Computed values

MgGeZnSe3 in P3m1, at 1 GPa | HSE06 | calculated smallest direct gap 1.566 eV
Zn₂LaBiO₆ in R3̄, #148, +5.4% [112̄0]/[11̄00] shear strain | GW (G0W0 from r2SCAN) | calculated smallest direct gap 3.640 eV
CdMgSeTe in R3m, #160 | HSE06 | calculated smallest direct gap 1.820 eV | hole mass (harmonic mean over directions) 0.314 m_e
NaTaF6 in Fm-3m, +2% biaxial strain in the (111) plane | DD-r2SCANH | calculated smallest direct gap 13.10 eV
HgTe in P3221, -3.6% uniaxial strain along [0001], other dimensions held | HSE03 | calculated smallest direct gap 1.023 eV | median energy of the optical transitions 3.083 eV; vs expt.: unstrained HgTe (F-43m): band gap 0.0 eV (300 K)
HgZn4S2Te3 in R3m, +0.5% biaxial strain in the (0001) plane | HSE06 | calculated smallest direct gap 0.321 eV
Föppl-structure dilithium peroxide, (101̄0) in-plane biaxial strain of -3% | QSGW | calculated smallest direct gap 7.680 eV; vs expt.: unstrained LiO (P63/mmc): optical gap 3.0 eV (powder, 295 K, UV/Vis diffuse reflectance)
Sn₂TiS₂Se₄ in P3̄m1, #164 | HSE06 | calculated smallest direct gap 0.927 eV
Sr₂Cu₂ZrSe₅ in C2/m, #12, -1.5% uniaxial strain parallel to [010] | HSE06 | calculated smallest direct gap 0.804 eV
Hg₂GeTe₄ in I4̄, #82 | HSE06 | calculated smallest direct gap 0.830 eV; vs expt.: band gap 0.4 eV (polycrystal, Goldsmid-Sharp estimate from the measured Seebeck maximum)
AgAuZnSiS₄ in I4̄, #82, (001) in-plane biaxial strain of -1% | B1WC | calculated smallest direct gap 1.924 eV
CuAgSbO₃ in Pc, #7 | HSE12s+SOC | calculated smallest direct gap 2.741 eV